- Mn3SnC (space group Pm-3m): DFT (PBEsol) energy of formation -0.12 eV per atom
- BiNaS2 (space group No. 166), -1% biaxial strain in the (0001) plane: PBE+D3(BJ) energy relative to the unstrained cell 1.506 meV/atom, mean in-plane stress, positive in tension -0.998 GPa
- As2S3 (space group C2/m), on the lattice of As2Se3: PBE+D3(BJ) lowest optical phonon at the zone centre (negative if imaginary) 45.51 cm⁻¹
- A-type Y2O3 (space group No. 164): PET-OMat-S+D3(BJ) (machine-learned potential) shear modulus (Hill average) 47.41 GPa, Young's modulus (Hill average) 128.3 GPa, elastic constant C11 252.8 GPa, elastic constant C12 144.7 GPa, elastic constant C13 100.7 GPa, elastic constant C33 166.6 GPa [experiment: Y2O3 (Ia-3): shear modulus 69.6 GPa (ceramic, 298 K, extrapolated to zero porosity), Young's modulus 180 GPa (ceramic, 298 K, extrapolated to zero porosity)]
- CdHgSeTe (space group No. 38): DFT (PBE) density of states within about 0.2 eV of the Fermi level 0.223 states/eV per atom, mean Fermi velocity 7.238 10⁵ m/s
- alpha-FeBiO3: DFT (PBE) energy of formation -1.21 eV per atom
- cubic perovskite MoPbO3, on the lattice of BaMoO3: DFT (PBE) Poisson's ratio (Hill average) 0.373, longitudinal speed of sound in a polycrystal 4.999 km/s, transverse speed of sound in a polycrystal 2.252 km/s, elastic Debye temperature 318.0 K
- Mg2CoNb2O8 (space group C2/c): r2SCAN meta-GGA largest spin moment on one atom 2.690 μB
- Cu2ZnTiS4 (space group Pmn21): DFT (PBE) (remark: doubtful: it includes the strain energy of another functional's geometry) energy of formation -0.74 eV per atom
- BiZrBaNaO6 (space group No. 216), -2.4% biaxial strain in the (001) plane: DFT (PBE) energy relative to the unstrained cell 17.96 meV/atom, mean in-plane stress, positive in tension -8.382 GPa
- SnGeSi2O8 (space group No. 5): HSE06@PBE computed smallest direct gap 5.132 eV
- WSSe (space group P3m1), +2.4% biaxial strain in the (0001) plane: HSE06@PBE computed band gap 0.81 eV [experiment: WSSe (P3m1): optical gap 1.84 eV (film, 1 layer, photoluminescence band centre)]
- Pt3Rh3Hf2B2 (space group No. 99): DFT (PBE) energy of formation -0.68 eV per atom
- 1T-HfSe2 (space group No. 164), -1.5% biaxial strain in the (0001) plane: rev-vdW-DF2 (remark: without LO-TO splitting) top optical phonon 222 cm⁻¹
- L12 Ga3Lu: DFT-LDA density of states within about 0.2 eV of the Fermi level 0.401 states/eV per atom
- CuSe (space group F-43m): DFT-LDA volume 19.0 Å³ per atom [experiment: CuSe (P63/mmc): volume 19.31 Å³/atom (diffraction)]
- CdZnGeO4 (space group Imma), on the lattice of CdZnSiO4: DFT (PBEsol) mean distance to the nearest neighbour 1.938 Å, mean distance from the Ge site to its 6 nearest neighbours 1.929 Å
- ordered Zr0.5Hf0.5C (space group No. 123), on the lattice of ZrTiC2: PET-OMAD-S (machine-learned potential) bulk modulus 312 GPa
- Au2SiPSb (space group No. 38): DFT (PBEsol) energy of formation 0.20 eV per atom
- KO3Br (space group No. 160), +1.6% uniaxial strain along [1-100]: DFT (PBE) density 2.970 g/cm³, mean distance to the nearest neighbour 1.930 Å, shortest distance from Br to its first shell of neighbours 1.691 Å, longest distance from Br to its first shell of neighbours 1.693 Å, mean transverse strain -0.489 % [experiment: unstrained KO3Br (R3m): density 3270 kg/m³ (291 K)]
- HfTa3Si8 (space group Amm2): PET-OMAD-S (machine-learned potential) volume 14.9 Å³ per atom
- MgCl2 (space group No. 63): PBE+D3(BJ) lowest optical phonon at the zone centre (negative if imaginary) 74.35 cm⁻¹, mean electronic relative permittivity 2.677, long-wavelength refractive index (mean over directions) 1.636 [experiment: MgCl2 (chloromagnesite): refractive index 1.675 (at 589 nm, anisotropic crystal)]
- CaO, +1% biaxial strain in the (001) plane: rigid-ion Morse (force field) energy relative to the unstrained cell 2.415 meV/atom, mean in-plane stress, positive in tension 2.759 GPa
- In2Ca3 (space group No. 127): AM05 lowest optical phonon at the zone centre (negative if imaginary) 60.88 cm⁻¹
- AlY2ScO6 (space group No. 187): MACE-MPA-0+D3(BJ) (machine-learned potential) bulk modulus 157 GPa
- VW3Ge4Si4 (space group Imm2), at 7.5 GPa: DFT (PBE) longest distance from W to its first shell of neighbours 2.732 Å, change in volume -3.667 %
- ordered Sn0.5Ge0.5O (space group No. 129): DFT-LDA volume 14.7 Å³ per atom
- LiInSeTe (space group P3m1): DFT (PBEsol) energy of formation -0.68 eV per atom
- AlGaIn2P4 (space group No. 115), -1% biaxial strain in the (001) plane: GFN1-xTB (tight binding) energy relative to the unstrained cell 1.397 meV/atom, mean in-plane stress, positive in tension -0.927 GPa
- ZrSiGe2 (space group P-4m2): SevenNet-l3i5 (machine-learned potential) (remark: doubtful: it relaxed to a cell whose proportions differ from the given one's by over 8%; without LO-TO splitting) top optical phonon 308 cm⁻¹
- Fe2BiLaO6 (space group No. 155), -2.4% biaxial strain in the (0001) plane: SevenNet-0 (machine-learned potential) energy relative to the unstrained cell 12.42 meV/atom, mean in-plane stress, positive in tension -6.812 GPa
- ordered Si0.5Sn0.5 (space group No. 186), -0.5% biaxial strain in the (0001) plane: TPSS energy relative to the unstrained cell 0.612 meV/atom, mean in-plane stress, positive in tension -0.712 GPa